Computed values

As measured, Co2Si (Pnma) has a volume of 10.89 Å³/atom (diffraction). r2SCAN meta-GGA gives Co2Si in P-62m a volume per atom of 10.7 Å3/atom.
vdW-DF predicts that CuCrS2 (copper chromium disulfide) in P63/mmc has a CBM effective mass of 0.86 m_e.
r²SCAN+rVV10 gives Br (bromine) in Cmce (pressure: 1 GPa) (remark: doubtful) a hole effective mass m_h* harmonically averaged over directions of 2.517 m_e.
MACE-MPA-0 (machine-learned potential) gives chalcopyrite cadmium tin arsenide (under uniaxial strain of +2% in the [100] direction) a strain-induced change in total energy of 0.953 meV per atom and a uniaxial stress (tension positive) of 0.532 GPa.
GFN1-xTB (tight binding) gives In3PAs2 in Imm2 (biaxially strained by -0.8% in the (001) plane) a volume per atom of 27.4 Å3/atom.
r2SCAN meta-GGA predicts that YTa7O19 in P-6c2 (+1.5% biaxial strain in the (0001) plane) has a total (electronic + ionic) dielectric constant of 45.7.
MACE-MPA-0 (machine-learned potential) gives FeZn2 in Pnma a formation energy per atom of 0.01 eV atom⁻¹.
r²SCAN+D3(BJ) predicts that TaS2 (tantalum disulfide) in Fmm2 (initial space group Cmm2) has a DOS within ~0.4 eV of E_F of 0.614 states/eV per atom and a relative energy E_rel (reference: Fmm2 structure) of 0.40 meV per atom.
DFT (PBEsol) gives MgSiO3 (magnesium metasilicate) in P21/c (biaxially strained by +3% in the (100) plane) a CBM effective mass of 0.42 m_e.
r2SCAN meta-GGA predicts that CaGeTe2 in Imma has a CBM effective mass of 0.12 m_e.
r2SCAN meta-GGA predicts that Ba2CdF6 in I4/mmm has a calculated bandgap energy of 4.77 eV.
r2SCAN meta-GGA predicts that CaPd5AlGa in Cmmm has a calculated bandgap energy of 0.00 eV.
r2SCAN meta-GGA predicts that MgBeHg4Se6 in P3m1 has a formation energy per atom of -0.49 eV atom⁻¹.
PBEsol+SOC predicts that Tl2MnSnTe4 in I-42m has a largest atomic spin magnetic moment of 4.195 μB and a max. abs. orbital moment on a single atom of 0.035 μB.
DFT (PBEsol) gives Li2MnSnSe4 in I-4 (biaxially strained by +3% in the (110) plane) (remark: doubtful) a hole effective mass m_h* harmonically averaged over directions of 1.084 m_e.
DFT (PBEsol) predicts that ScIn2YN4 in Pmm2 has a hole effective mass m_h* harmonically averaged over directions of 1.312 m_e, a G_H of 38.07 GPa, a VRH-averaged elastic modulus E of 104.1 GPa, a Poisson's ratio ν_H in the Hill approximation of 0.367 and an aggregate compressional wave velocity V_P of 5.723 km s⁻¹.